| Formula | Symmetry | System | experimental value | Theory | Remark | Result |
|---|---|---|---|---|---|---|
| Hf2Zr2CN3 | Imm2 | +2% biaxial strain in the (010) plane | - | PET-OMAD-S (machine-learned potential) | - | energy relative to the unstrained cell 16.06 meV/atom; mean in-plane stress, positive in tension 10.40 GPa |
| GaVC2 | P3m1 | +4.5% uniaxial strain along [0001], other dimensions held | - | r²SCAN | doubtful: it relaxed to a cell whose proportions differ from the given one's by over 8% | density of states within about 0.2 eV of the Fermi level 0.194 states/eV per atom; energy relative to the unstrained cell 9.267 meV/atom; uniaxial stress, positive in tension 3.770 GPa |
| RhAl5 | Amm2 | -1.5% uniaxial strain along [010] | - | MACE-MPA-0 (machine-learned potential) | - | energy relative to the unstrained cell 1.197 meV/atom; uniaxial stress, positive in tension -1.773 GPa |
| GeSi2N4 | I-42d | - | - | PET-OMat-S (machine-learned potential) | - | volume 10.4 Å³/atom |
| Sn2ZnO3 | C2/m | +3% biaxial strain in the (001) plane | - | HSE06@PBE | - | calculated smallest direct gap 2.470 eV |
| MgO | - | - | - | PBE | doubtful: it includes the strain energy of another functional's geometry | energy relative to the P63/mmc structure -33.68 meV/atom |
| V6Zn2CSe | P4/mmm | - | - | PBEsol | - | density 5.931 g/cm³; mean distance to the nearest neighbour 2.189 Å; lattice constant a 4.236 Å; lattice constant c 8.230 Å; mean distance from the V site to its first shell of neighbours 2.060 Å |
| MnCo4Ni3 | P-4m2 | +1% uniaxial strain along [001] | - | PBE | - | net moment 1.48 μB/atom |
| Y2Ga3Al2N7 | R3m | - | - | PBEsol | - | density 6.098 g/cm³; mean distance to the nearest neighbour 2.158 Å; lattice constant a 3.114 Å; lattice constant c 52.44 Å; mean distance from the Ga site to its 6 nearest neighbours 2.157 Å |
| ordered Sc0.5Ga0.5YN2 | P-42m | - | - | PBEsol | - | density 4.769 g/cm³; mean distance to the nearest neighbour 2.086 Å; lattice constant a 5.021 Å; lattice constant c 4.814 Å; mean distance from the Y site to its 4 nearest neighbours 2.230 Å |
| Zn6SSe3Te2 | P3m1 | - | - | LDA (VWN) | doubtful: the gap is so narrow that the bands may be crossed or inverted | calculated band gap 0.12 eV |
| ordered Ba0.5Ca0.5 | Pm-3m | - | - | r²SCAN | - | volume 54.6 Å³/atom |
| Sn3S4Se2 | P-3m1 | - | - | B3LYP | - | calculated band gap 1.90 eV |
| δ1-MoN | - | +0.8% biaxial strain in the (0001) plane | unstrained MoN (P63mc): volume 10.01 Å³/atom (diffraction) | r²SCAN | - | volume 10.2 Å³/atom |
| Li2HN | R3m | - | - | PET-MAD-S 1.6 (machine-learned potential) | - | volume 8.3 Å³/atom |
| MnFeNiO4 | Imma | -0.8% uniaxial strain along [100] | - | PBEsol | - | density of states within about 0.4 eV of the Fermi level 0.350 states/eV per atom; spin polarisation near the Fermi level 69.65 %; largest spin moment on one atom 3.125 μB; energy relative to the unstrained cell 0.390 meV/atom; uniaxial stress, positive in tension -1.379 GPa |